Computed values

Task: estimate the r2SCAN meta-GGA result for Cr9CoB6 (I4/m).
Answer: volume 9.1 Å^3/atom

Q: What does r2SCAN meta-GGA give for Ag4HgGe2S7 (Cc)?
A: The volume is 22.7 Å^3/atom.
In experiments on Ag4HgGe2S7 (Cc), the volume is 22.32 Å³/atom (diffraction).

Task: estimate the r2SCAN meta-GGA result for Ag2ZrTeO6 (R-3).
Answer: volume 12.3 Å^3/atom

Task: estimate the r2SCAN meta-GGA result for monoclinic HfNi2B2 (C2/c, no. 15).
Answer: volume 10.4 Å^3/atom

Task: estimate the r²SCAN+rVV10 result for tetragonal LaZn2PN4 (I-42m, no. 121).
Answer: volume 11.8 Å^3/atom

Task: estimate the HSE06 hybrid DFT result for rhombohedral La4Ti3O12 (R-3, no. 148).
Answer: volume 12.2 Å^3/atom
Measurements on it find a volume of 12.33 Å³/atom (diffraction).

Task: estimate the HSE06 hybrid DFT result for Cs4AsH (Pmmm).
Answer: volume 64.0 Å^3/atom

Task: estimate the r²SCAN+rVV10 result for rhombohedral NbVF6 (R-3, no. 148).
Answer: volume 13.3 Å^3/atom